Simulation summary

We ran GGA-PBEsol on the (11-20) facet of Sc2SiS [R-3m] (thickness t = 3.7 Å) and found that its computed smallest direct gap is 0.217 eV.

We ran sX-LDA on Mg5Zn3O8 [Pm] and found that its computed widest gap near the Fermi level is 4.582 eV and its computed gap between filled and empty levels is 4.582 eV.

When Ta6RhSb [P-4m2] is calculated with HSE06, the computed band gap is 0.0 eV.

We ran HSE06 on SnGa4S7 [Pc] (remark: doubtful: it includes the strain energy of another functional's geometry) and found that its formation energy is -0.7 eV/atom.

We ran HSE06 on PdSn [P63/mmc] and found that its density of states within about 0.2 eV of the Fermi level is 0.394 states/eV per atom and its mean Fermi velocity is 9.748 10⁵ m/s.

We ran OFR2 on the (110) surface of Ca2Ge3O8 [C2/m] (15.4 Å film) and found that its ionization energy is 6.6 eV.

We ran HSE06 on neutral Fe on the Al site (Fe_Al) in AlFeF6 [P-31c] (supercell size: 48 atoms) (remark: doubtful: two programs disagree under PBEsol) and found that its computed widest gap near the Fermi level is 4.760 eV, its computed gap between filled and empty levels is 4.760 eV and its net spin moment of the cell is 35 μB.

We ran evGW0@r²SCAN on SbSeCl [P6_3mc] and found that its computed smallest direct gap is 1.733 eV.

When As on the S site (As_S) (4-fold site) in BiSbOS2 [Cmme] (1/12 substitution) is calculated with rVV10 (remark: doubtful), the substitution energy is 1.3 eV.

When the (001) facet of Ga2IrZr [Cmcm] (thickness t = 12.8 Å) is calculated with r²SCAN+rVV10, the surface energy is 2.0 J/m2.

When the (010) facet of Hf3Co2Ge4 [C2/m] (thickness t = 7.9 Å) is calculated with LDA, the net magnetic moment is 0.1 μB/atom.

We ran rev-vdW-DF2 on the (100) facet of Be4B [P4/nmm] (thickness t = 5.0 Å) and found that its density of states within about 0.2 eV of the Fermi level is 0.240 states/eV per atom.

We ran evGW@r²SCAN on β-Y2Si2O7 [C2/m] and found that its computed widest gap near the Fermi level is 7.657 eV and its computed gap between filled and empty levels is 7.657 eV.

When GaY3O [Cmcm] is calculated with r²SCAN+rVV10, the volume is 21 Å³/atom.

When Mn on the Cd site (Mn_Cd) (site 3 of 3) in Cd3Mg2S4Se [R3m] (x_Mn = 8.33%) is calculated with r²SCAN, the net spin moment of the cell is 5 μB and the largest spin moment on one atom is 4.385 μB.

We ran GGA-PBEsol on the (111) facet of Cu3Si [Pm-3m] (thickness t = 10.4 Å) and found that its surface energy is 1.3 J/m2.

We ran GGA-PBEsol on a neutral O interstitial defect (O_i) in CuAg5Sc6 [Immm] (supercell size: 24 atoms) and found that its density of states within about 0.4 eV of the Fermi level is 0.816 states/eV per atom.

We ran HSE06 on Zn5PdSr2 [P2_1/m] and found that its density of states within about 0.4 eV of the Fermi level is 0.401 states/eV per atom.

When AlLaGe2 [Cmcm] is calculated with GGA-PBEsol, the computed band gap is 0.0 eV.

When the (10-11) facet of Bi4AuPd2 [R-3m] (thickness t = 7.8 Å) is calculated with HISS, the computed band gap is 0.0 eV.

When a neutral Al-on-Ti antisite in ScTi2Al4 [I4/mmm] (28-atom cell, from the pure elements) is calculated with LDA (remark: doubtful: it includes the strain energy of another functional's geometry), the formation energy is 0.5 eV.

When the (110) surface of Cs2TiF6 [Fm-3m] (6.4 Å film) is calculated with GGA-PBEsol, the computed band gap is 5.1 eV.

We ran GGA-PBEsol on fluorite-type MgF2 and found that its hole mass (harmonic mean over directions) is 1.951 m_e, its shear modulus (Hill average) is 38.44 GPa, its Young's modulus (Hill average) is 103.7 GPa, its elastic constant C11 is 282.0 GPa, its elastic constant C12 is 30.52 GPa and its elastic constant C44 is 12.28 GPa. In experiments on MgF2 (P42/mnm), the shear modulus is 54.7 GPa (298 K, ultrasonic pulse superposition) and the Young's modulus is 115 GPa.

When Ti2RuCoSi2 [Pmn21] is calculated with HISS, the computed band gap is 0.0 eV.

We ran HSE06 on the (010) facet of TaBiO4 [Cm] (thickness t = 7.9 Å) and found that its ionization energy is 7.3 eV.

When the (10-10) facet of InZnSc [P-62m] (thickness t = 19.7 Å) is calculated with MS1, the work function is 3.9 eV.

When NiPdHf2Si2 [R3m] is calculated with GGA-PBEsol (remark: doubtful), the mean electron effective mass is 0.68 m_e.

When Mn on the Ta site (Mn_Ta) in TaP [I4_1md] (x_Mn = 25%) is calculated with GGA-PBEsol (remark: doubtful: the cell isn't fully relaxed), the computed gap between filled and empty levels is 0.000 eV.

We ran HSE06 on the (10-10) facet of SnMn [P6/mmm] (thickness t = 16.9 Å) and found that its computed band gap is 0.0 eV.

We ran r²SCAN on a neutral Li vacancy (4-fold site) in Li2SO4 [Cmcm] (42-atom cell) (remark: doubtful: the moment doesn't fit the electron count, so bands are partly filled on this k-mesh) and found that its net spin moment of the cell is 0.772 μB and its largest spin moment on one atom is 0.058 μB.

We ran HSE06 on Mo5W4 [I4/mmm] and found that its formation energy is 0.0 eV/atom.

We ran PET-OMat-S (machine-learned potential) on Y5ScP2As3Sb [Cm] and found that its shear modulus (Hill average) is 46.00 GPa, its Young's modulus (Hill average) is 114.1 GPa, its highest zone-centre vibration of the computed cell is 276.6 cm⁻¹, its energy of mixing from Sc6P2As3Sb and Y6P2As3Sb in the C2/m structure is 22.03 meV/atom, its Poisson's ratio (Hill average) is 0.240 and its longitudinal speed of sound in a polycrystal is 5.132 km/s.